First-principles data

r2SCAN predicts that orthorhombic intermetallic YNiTl in Pmma, No. 51 has a formation energy of -0.38 eV/atom.
r2SCAN predicts that trigonal intermetallic Ni26Rh2Pt49Cd in P3, No. 143 has a magnetic moment of 0.01 μB/atom.
r2SCAN gives orthorhombic Zn2AlAsSe2 in Imm2, No. 44 a magnetic moment of 0.00 μB/atom.
r2SCAN predicts that rhombohedral tantalum nitride TaN in R-3m, No. 166 has a calculated band gap of 0.00 eV. Experiment gives TaN (ε, hexagonal, P-62m) a band gap of 0 eV (a metal, no gap).
HSE06+D3 predicts that tetragonal indium gallium aluminum arsenide InGa2AlAs4 in I-42m, No. 121 has a calculated least direct gap of 1.58 eV, a calculated band gap with spin-orbit coupling of 1.46 eV, a density of 5.18 g/cm³ and an energy above competing phases of 12 meV/atom.
r2SCAN+U predicts that NiAl2GeO6 in R3 has a calculated band gap of 3.98 eV.
r2SCAN+rVV10 gives the (001) surface of AgHgTeI in Pmma a surface energy of 0.27 J/m2.
r2SCAN+U predicts that K2TiCl4 in Pbam has a bulk modulus of 23 GPa.
r2SCAN+rVV10 with independent particles and HSE06's gap predicts that triclinic CaFe4(AsO4)2(SO4)4 in P-1, No. 2 (gap: HSE06, wavelength: 589, thickness: 500) has a spread of the onset of absorption between polarisations of 0.02 eV, an absorption coefficient at 589 nm of 0.00 per μm, a limiting solar efficiency of a film 500 nm thick of 0.2 %, an electronic permittivity by independent particles of 3.19 and a Abbe number of 22.1.
r2SCAN gives triclinic SnHPO3 in P-1, No. 2 a calculated band gap of 3.65 eV.
r2SCAN+rVV10 predicts that rhombohedral tin antimonide Sn4Sb3 in R-3m, No. 166 has a magnetic moment of 0.00 μB/atom.
r2SCAN gives tetragonal magnesium zinc oxide MgZnO2 in I-42d, No. 122 a formation energy of -2.25 eV/atom.
r2SCAN+rVV10 predicts that rhombohedral lithium barium magnesium silicide Li2BaMg2Si2 in R-3m, No. 166 has a bulk modulus of 43 GPa.
r2SCAN+rVV10, against HSE06's band edges gives the hydrogen interstitial (H_{i}) in tetragonal cadmium zinc telluride CdZn3Te4 in I-42m, No. 121 a defect's donor level, below the conduction-band bottom of 1.07 eV, a defect's acceptor level, above the valence-band top of 1.00 eV, a defect's deepest level, from the nearer band edge of 1.00 eV and a formation energy of interstitial H⁺ at the valence-band top of 1.23 eV.
HSE06 gives trigonal barium aluminum oxide BaAl2O4 in P-31m, No. 162 a calculated least direct gap of 6.10 eV. When BaAl2O4 (P63) is measured, the optical gap is 6.5 eV (roughly, at 10 K, by ultraviolet excitation spectroscopy, on a powder).
r2SCAN gives orthorhombic calcium titanium tin oxide CaTi4Sn3O12 in Pmmn, No. 59 (remark: with spin-orbit coupling) an energy above competing phases of 92 meV/atom.